crystal	space group	system	theory	calculated bandgap [eV]	lab value
tetragonal BiOCl	-	freestanding sheet, 2-layer-thick film	r2SCAN+D4	3.1	bulk BiOCl (P4/nmm): band gap = 3.22 eV
YScAlInN4	Pmm2	-	PBE	1.3	-
InS	C2/m	freestanding sheet, 2-layer-thick film	GLLB-SC	3.2	bulk InS (orthorhombic, Pnnm): band gap = 1.9 eV
AlCl3	C2/m	sheet, 2 layers	HSE06@PBE	6.8	-
TlGaS2	P3m1	sheet, 1 layer	PBE+D3(BJ)	1.1	bulk TlGaS2 (C2/c): band gap = 2.45 eV (direct)
ZnTa2O6	C2	-	HSE06@PBE	5.8	ZnTa2O6 (Pbcn): band gap = 4.36 eV
CaBe2Ge2	P4/nmm	(100) face, 5.9-Å-thick slab	rSCAN	0.0	-
MgCdCl4	C2/m	-	WC	3.8	-
LaScO3	R-3c	-	PBE	4.1	LaScO3 (Pnma): band gap = 6.0 eV (onset of optical conductivity)
CsCl-type LaHg	Pm-3m	(110) face, 5.5-Å-thick slab	r²SCAN	0.0	-
Cd2Zn3S3Se2	R3m	(11-20) face, 5.9-Å-thick slab	PBEsol	2.2	-
W4BO	I-4m2	-	RPBE	0.0	-